Ba3MoS6 (P1) / DFT-r2SCAN / formation energy: -1.69 eV/atom
CsNi3Ag5 (P6/mmm, no. 191) / DFT-r2SCAN / formation energy: 0.39 eV/atom
Sc3Ir3SiP2 (P-62m, no. 189) / revTPSS / volume: 15.0 Å³/atom
Rb2CuPd2S4 (Fmmm) / DFT-HSE06 / calculated band gap: 1.49 eV
ScCoIn2 (Fm-3m, no. 225), double counting: fixed, bands: pbesol, kelvin: 600 / PBEsol+DMFT at 600 K with a fixed double counting, paramagnetic / paramagnet's gap by DMFT: 0.0 eV / mass enhancement by DMFT: 1.69 / electronic heat capacity coefficient γ by DMFT, per formula unit: 11.1 mJ/(mol K²) / paramagnet's largest lasting local moment along one axis by DMFT: 0.46 μB / largest instantaneous local moment along one axis by DMFT: 1.52 μB
Cs2KLi2I5 (C2/m, no. 12) / DFT-r2SCAN / bulk modulus: 12 GPa
WReCo2B2 (Pmn21), (120) surface, no spin / DFT-r2SCAN / surface energy: 3.16 J/m2
AlZr3N5 (C2/m, no. 12) / DFT-r2SCAN / formation energy: -1.73 eV/atom
pyrochlore Cd2Ta2O7, (110) surface / DFT-r2SCAN / surface energy: 1.56 J/m2
Hf2Mn3Si (P63/mmc), (10-12) surface / DFT-r2SCAN / work function: 3.65 eV
Mn13O16(PO4)2 (F222, no. 22) / r²SCAN+U / volume: 10.7 Å³/atom
Li10Rh2H7 (P3m1, no. 156) / DFT-r2SCAN / formation energy: -0.36 eV/atom
alpha-Bi2Ti4O11 / r²SCAN+U+rVV10 / formation energy: -2.76 eV/atom
CdBr2 (Pa-3, no. 205) / DFT-HSE06 / calculated band gap: 2.28 eV; vs experimental value: CdBr2 (R-3m): optical gap = 4.96 eV (lowest exciton absorption band)
CsSc3In3(NO2)F20 (P-1, no. 2) / DFT-r2SCAN / bulk modulus: 25 GPa
AlPO4 (Cmcm, no. 63) / DFT-r2SCAN / density: 3.49 g/cm³ / energy above competing phases: 55 meV/atom / cohesive energy: 5.86 eV/atom; vs experimental value: AlPO4 (berlinite, hexagonal, P3121): density = 2.618 g/cm³ (X-ray)